Crystal  Symmetry  System  Theory  Remark  Highest phonon wavenumber at q = 0 (without LO–TO splitting) [cm-1]  experimental value
BaRh2GeAs  I4mm  -1.5% biaxial strain in the (001) plane  MACE-MPA-0 (machine-learned potential)  without LO-TO splitting  247  -
TiCoSi  P4/nmm  at 10 GPa  DFT (LDA)  without LO-TO splitting  468  -
Ti2AlCu  P4/mmm  on the lattice of Ti2AlAg  HSE12  without LO-TO splitting  331  -
ordered Mg0.625Cd0.125Zn0.25O  P4/mmm  at 5 GPa  DFT-PBEsol  without LO-TO splitting  659  -
V3Mo5  P4/mmm  -1% biaxial strain in the (001) plane  DFT-PBEsol  without LO-TO splitting  308  -
ordered WSe1.5Te0.5  P3m1  +3% biaxial strain in the (0001) plane, other dimensions held  rVV10  without LO-TO splitting  271  -
AuAlI4  I-4  -  PET-OMAD-S+D3(BJ) (machine-learned potential)  without LO-TO splitting  326  -
ordered AlP0.6As0.4  R3m  -1.2% biaxial strain in the (0001) plane  DFT-PBEsol  without LO-TO splitting  465  -
ordered Cs0.5Na0.5MgSb  P-3m1  on the lattice of CsNaCd2Sb2  DFT-PBEsol  without LO-TO splitting  263  -
ordered Mg0.5Zn0.5S0.75Se0.25  R3m  -  DFT-PBEsol  without LO-TO splitting  379  -
Mn2Fe2PdNi  P2/m  -  DFT-PBEsol  doubtful; without LO-TO splitting  316  -
BaTiO3  Amm2  +4.5% shear strain between [010] and [001]  DFT-PBEsol  without LO-TO splitting  536  unstrained BaTiO3 (Amm2): highest zone-centre phonon = 532 cm⁻¹ (Raman scattering)